Computed values

[DFT (PBEsol)] YMoO3 (space group Pnma), -1.2% uniaxial strain along [001] (remark: not the ground state; doubtful): energy relative to the unstrained cell = 1.011 meV/atom, uniaxial stress, positive in tension = -2.296 GPa
[DFT (PBEsol)] Al4PAs3 (space group P-4m2), +2% biaxial strain in the (001) plane: energy relative to the unstrained cell = 5.867 meV/atom, mean in-plane stress, positive in tension = 2.095 GPa
[optB86b-vdW] Ta2VCo (space group Immm): magnetic moment = 0.1 μB/atom
[r2SCAN+SOC] SrRuTeO6 (space group P312): largest spin moment on one atom = 1.521 μB, largest orbital moment on one atom, in size = 0.030 μB
[M06-SX] ScCa2BiO6 (space group R3): computed smallest direct gap = 4.592 eV
[DFT (PBEsol)] BeZnSeTe (space group R3m), +4.5% uniaxial strain along [1-100], other dimensions held (remark: doubtful): static dielectric constant = 10
[DFT (r2SCAN)] CuNbO3 (space group C2/m), +1.5% biaxial strain in the (100) plane (remark: doubtful): mean electronic relative permittivity = 5.694, long-wavelength refractive index (mean over directions) = 2.386
[DFT (r2SCAN)] BaAu3Si (space group I4mm): lattice constant a = 4.713 Å, lattice constant c = 10.19 Å, density = 11.10 g/cm³, mean distance to the nearest neighbour = 2.667 Å, shortest distance from Au to another atom = 2.465 Å
[DFT (r2SCAN)] GdSH (space group P63/mmc): magnetic moment = 2.3 μB/atom
[MACE-MPA-0 (machine-learned potential)] SrSnP2O8 (space group C2/m): shear modulus (Hill average) = 42.59 GPa, Young's modulus (Hill average) = 105.8 GPa, Poisson's ratio (Hill average) = 0.241, longitudinal speed of sound in a polycrystal = 5.643 km/s, transverse speed of sound in a polycrystal = 3.295 km/s, elastic Debye temperature = 451.6 K
[DFT (r2SCAN)] Ca2OsO6 (space group P-3): formation energy = -2.0 eV/atom
[SCAN] LiHfNO (space group P-6m2): electron effective mass = 0.56 m_e
[DFT (LDA)] Na2BiIO6 (space group Fm-3m): electron effective mass = 0.23 m_e
[DFT (r2SCAN)] In3GaN4 (space group Pm): volume = 14 Å³/atom
[rVV10] Mn3VSe8 (space group P-3m1): density of states within about 0.4 eV of the Fermi level = 0.593 states/eV per atom, spin polarisation near the Fermi level = 19.01 %, shear modulus (Hill average) = 18.68 GPa, Young's modulus (Hill average) = 48.32 GPa, elastic constant C11 = 89.85 GPa, elastic constant C12 = 23.14 GPa
[r2SCAN+rVV10] Ni2S (space group Cmcm), on the lattice of Ni2Se: density of states within about 0.2 eV of the Fermi level = 0.928 states/eV per atom
[hybrid DFT (HSE06)] NaBeSb (space group P4/nmm): volume = 21 Å³/atom [lab value: NaBeSb (P63/mmc): volume = 23.10 Å³/atom (diffraction)]
[HISS] Ge13C (space group I-4m2), +2% biaxial strain in the (001) plane: volume = 21 Å³/atom
[LC-ωPBE] tripotassium vanadate (K3VO4) (space group I-42m), -1% biaxial strain in the (001) plane: computed smallest direct gap = 10.69 eV
[SevenNet-l3i5 (machine-learned potential)] Ti5Ta (space group P-1): bulk modulus = 112 GPa
[DFT (r2SCAN)] YTaN2 (space group P63/mmc): density of states within about 0.2 eV of the Fermi level = 0.026 states/eV per atom
[OFR2] AlB2-type MnB2 (space group P6/mmm): density of states within about 0.4 eV of the Fermi level = 0.207 states/eV per atom, largest spin moment on one atom = 2.512 μB [lab value: ordered moment = 2.6 μB (for Mn, by neutron diffraction)]
[hybrid DFT (HSE06)] Y2RuNi (space group P4/mmm): formation energy = -0.5 eV/atom
[PET-MAD-S 1.6+D3(BJ) (machine-learned potential)] rock salt barium telluride, -1.5% biaxial strain in the (001) plane: energy relative to the unstrained cell = 5.164 meV/atom, mean in-plane stress, positive in tension = -1.375 GPa